Computed values

scandium aluminum nitride Sc2AlN3 (P-3m1, #164) by DFT-PBEsol (remark: without LO-TO splitting) => highest zone-center phonon 698 cm⁻¹
A-La2O3, -2.4% biaxial strain in the (0001) plane by DFT-PBE (remark: without LO-TO splitting) => highest zone-center phonon 442 cm⁻¹; vs experiment: unstrained La2O3 (P-3m1): highest zone-centre phonon 408 cm⁻¹ (single crystal, Raman spectroscopy)
Ti2CaGeO6 (Fm-3m, #225) by CHGNet 0.3.0 (machine-learned potential) (remark: without LO-TO splitting) => highest zone-center phonon 935 cm⁻¹
Si2GeSn (P-4m2, #115), +1% biaxial strain in the (001) plane by DFT-PBEsol (remark: without LO-TO splitting) => highest zone-center phonon 368 cm⁻¹
C15 Pd2Ca (Fd-3m, #227), at 4 GPa by MACE-MPA-0 (machine-learned potential) (remark: without LO-TO splitting) => highest zone-center phonon 243 cm⁻¹
Ag3Cl2Br (Immm, #71) by PET-OMat-S (machine-learned potential) (remark: without LO-TO splitting) => highest zone-center phonon 153 cm⁻¹
CaGeMoO6 (P312, #149) by PET-MAD-S 1.6 (machine-learned potential) (remark: without LO-TO splitting) => highest zone-center phonon 759 cm⁻¹
Sn2CGe (P-4m2, #115), at 4 GPa by DFT-r2SCAN (remark: without LO-TO splitting) => highest zone-center phonon 504 cm⁻¹
PtCuAl (Imma) by PET-OMat-S (machine-learned potential) (remark: without LO-TO splitting) => highest zone-center phonon 381 cm⁻¹
Mo2Ti4BN (P-3m1, #164) by PET-OMat-S (machine-learned potential) (remark: without LO-TO splitting) => highest zone-center phonon 643 cm⁻¹
VCrCN (P4/mmm, #123) by DFT-PBEsol (remark: without LO-TO splitting) => highest zone-center phonon 572 cm⁻¹
rutile SnO2 (P4_2/mnm, #136), +1.5% biaxial strain in the (110) plane by DFT-PBEsol (remark: without LO-TO splitting) => highest zone-center phonon 710 cm⁻¹; vs experiment: unstrained SnO2 (rutile (cassiterite), P42/mnm): highest zone-centre phonon 773 cm⁻¹ (Raman)
scandium gallium oxide ScGaO3 (R32, #155), +2.4% biaxial strain in the (0001) plane, other dimensions held by DFT-PBE (remark: without LO-TO splitting) => highest zone-center phonon 581 cm⁻¹
intermetallic NiCoSn2 (P6/mmm, #191) by MACE-MPA-0 (machine-learned potential) (remark: without LO-TO splitting) => highest zone-center phonon 254 cm⁻¹
tungsten molybdenum selenide WMoSe4, freestanding sheet by DFT-PBEsol (remark: without LO-TO splitting) => highest zone-center phonon 337 cm⁻¹
HfSi (Cmmm) by WC (remark: without LO-TO splitting) => highest zone-center phonon 318 cm⁻¹
copper zirconium nitride CuZrN2 (R-3m, #166) by MACE-MPA-0 (machine-learned potential) (remark: without LO-TO splitting) => highest zone-center phonon 491 cm⁻¹
Ba2SbVO6 (Amm2, #38) by PET-OMat-S (machine-learned potential) (remark: without LO-TO splitting) => highest zone-center phonon 812 cm⁻¹
hafnium zirconium titanium oxide HfZr2Ti2O10 (R-3m, #166) by MACE-MPA-0 (machine-learned potential) (remark: without LO-TO splitting) => highest zone-center phonon 654 cm⁻¹
wurtzite InN, +1.5% biaxial strain in the (0001) plane by PBE+D3 (remark: without LO-TO splitting) => highest zone-center phonon 538 cm⁻¹; vs experiment: InN (F-43m): highest zone-centre phonon 457 cm⁻¹ (film, Raman scattering)
Ta4C3Si (P6_3/mmc, #194) by PET-MAD-S 1.6 (machine-learned potential) (remark: without LO-TO splitting) => highest zone-center phonon 636 cm⁻¹
indium gallium aluminum phosphide InGaAl2P4 (P-4m2, #115) by PET-OMat-S (machine-learned potential) (remark: without LO-TO splitting) => highest zone-center phonon 447 cm⁻¹
Ge3SSe2 (Immm, #71) by rev-vdW-DF2 (remark: without LO-TO splitting) => highest zone-center phonon 182 cm⁻¹
chromium nitride Cr4N3 (I4/mmm, #139) by PET-OMat-S (machine-learned potential) (remark: without LO-TO splitting) => highest zone-center phonon 610 cm⁻¹